Crystal; Space group; Case; Functional; Remark; Result; experimental value
tetragonal Pt2Co3Mn3; No. 99; -2% (001) biaxial strain; DFT (PBE); not the ground state; "lattice constant a 3.710 Å; lattice constant c 7.625 Å; density 11.58 g/cm³; mean distance to the nearest neighbour 2.562 Å; shortest distance from Mn to its first shell of neighbours 2.610 Å; longest distance from Mn to its first shell of neighbours 2.814 Å"; -
tetragonal lithium indium oxide; No. 129; +1.5% (001) biaxial strain; SevenNet-0+D3(BJ) (machine-learned potential); -; volume 12.0 Å³ per atom; -
tetragonal SnSiO4; No. 109; -1.2% (001) biaxial strain; rigid-ion Morse (force field); -; volume 10.0 Å³ per atom; -
triclinic AlGa4AsPSb3; No. 1; -; hybrid DFT (HSE06); -; calculated band gap 0.96 eV; -
Sb2STe2; -; nanosheet, in-plane εxx = εyy = +2.4%; DFT (r2SCAN); -; ionization potential 5.53 eV; -
ScTeCl; -; nanosheet, uniaxially strained in-plane by +2.4%, normal to a shortest lattice vector; DFT (r2SCAN); without LO-TO splitting; top optical phonon 451 cm⁻¹; -
trigonal Zn3Hg3SSe5; No. 156; -; DFT (PBEsol); -; energy of formation -0.40 eV per atom; -
orthorhombic indium(I) iodide; No. 63; +1.6% axial strain in the [010] direction; DFT (r2SCAN); -; "hole mass (harmonic mean over directions) 0.282 m_e; energy relative to the unstrained cell 0.660 meV/atom; uniaxial stress, positive in tension 0.362 GPa"; -
hexagonal Co4WNb; No. 187; [0001], [1-100] shear strain component = +3.6%; DFT (r2SCAN); -; "density of states within about 0.4 eV of the Fermi level 1.402 states/eV per atom; energy relative to the unstrained cell 4.631 meV/atom; shear stress 3.407 GPa"; -
monoclinic NiRuSi2; No. 4; -; DFT (PBEsol); -; "lattice constant a 4.560 Å; lattice constant b 4.602 Å; lattice constant c 4.560 Å; density 7.494 g/cm³; mean distance to the nearest neighbour 2.367 Å; β of the conventional cell 90.03 °"; -
tetragonal zirconium disulfide; No. 137; -; PET-OMat-S (machine-learned potential); doubtful: it includes the strain energy of another functional's geometry; energy of formation -1.33 eV per atom; ZrS2 (P-3m1): formation enthalpy -138 kcal/mol, or -1.99 eV/atom (298 K)
orthorhombic TeSiO4; No. 65; -; PBE+D3; doubtful: it includes the strain energy of another functional's geometry; energy of formation -1.42 eV per atom; -
wolframite-type scandium tantalate; No. 13; -1% axial strain in the [100] direction; PET-OMat-S (machine-learned potential); -; "energy relative to the unstrained cell 0.583 meV/atom; uniaxial stress, positive in tension -1.556 GPa"; -
hexagonal Na3Cl2Br; No. 187; +3% (0001) biaxial strain; DFT (PBEsol); without LO-TO splitting; top optical phonon 230 cm⁻¹; -
trigonal Sn4Ge2SeTe5; No. 156; +3% (0001) biaxial strain; DFT (PBEsol); -; "energy relative to the unstrained cell 11.52 meV/atom; mean in-plane stress, positive in tension 2.101 GPa"; -
tetragonal Zn2SSe; No. 115; biaxially strained by +1.5% in the (110) plane, cell otherwise fixed; PBE+D3(BJ); -; mean electron mass 0.13 electron masses; -
hexagonal TaMg14Na; No. 187; -; SCAN; -; density of states within about 0.4 eV of the Fermi level 0.502 states/eV per atom; -
trigonal Ga3InSe2S2; No. 156; -; PET-OMAD-S+D3(BJ) (machine-learned potential); -; "shear modulus (Hill average) 21.98 GPa; Young's modulus (Hill average) 55.57 GPa; elastic constant C11 95.65 GPa; elastic constant C12 30.12 GPa; elastic constant C13 14.92 GPa; elastic constant C33 57.79 GPa"; -
CdHg2Zn2Te5; Imm2; -; Stillinger-Weber (force field); without LO-TO splitting; top optical phonon 267 cm⁻¹; -
Mo2Se3Te; P3m1; +0.8% biaxial strain in the (0001) plane; GW (G0W0 from PBE); -; calculated band gap 0.93 eV; Mo2Se3Te (alloy, P63/mmc): optical gap 1.42 eV (1 layer, photoluminescence peak)
orthorhombic HZO; No. 65; -; MACE-MPA-0 (machine-learned potential); -; volume 13.0 Å³ per atom; -
GeSiC2; P-6m2; -0.5% uniaxial strain along [0001]; PBE+D3(BJ); -; "lowest optical phonon at the zone centre (negative if imaginary) 48.06 cm⁻¹; mean electronic relative permittivity 9.266; long-wavelength refractive index (mean over directions) 3.044"; -
tetragonal Sn2PbCaO6; No. 123; -; SCAN; doubtful: it includes the strain energy of another functional's geometry; energy of formation -1.99 eV per atom; -
Sn3S4Se2; -; nanosheet; DFT (PBEsol); doubtful; electron affinity 5.12 eV; -